DFT results

(100)-oriented Ga3 In2 P5 surface [No. 119], 7.9 Å thin film by vdW-DF3-opt2 → E_vac − E_CBM 4.23 eV
Rh3 W1 [No. 194], lutetium substituting for tungsten (LuW), on 1 of 6 sublattice sites by r2SCAN+SOC → electronic DOS in a window of about ±0.4 eV centered on the Fermi energy 0.662 states/eV per atom
(110)-oriented Co1 Ni3 surface [No. 123], 6.9 Å thin film by DFT (r2SCAN) → magnetic moment per atom 1.02 μ_B/atom
neptunium monoselenide [No. 225] by LDA+SOC → electronic DOS in a window of about ±0.2 eV centered on the Fermi energy 3.074 states/eV per atom, largest local magnetic moment (spin contribution) 2.939 Bohr magnetons, magnitude of the largest atomic orbital magnetic moment 3.112 Bohr magnetons [experiment: ordered moment 1.3 μB (for Np)]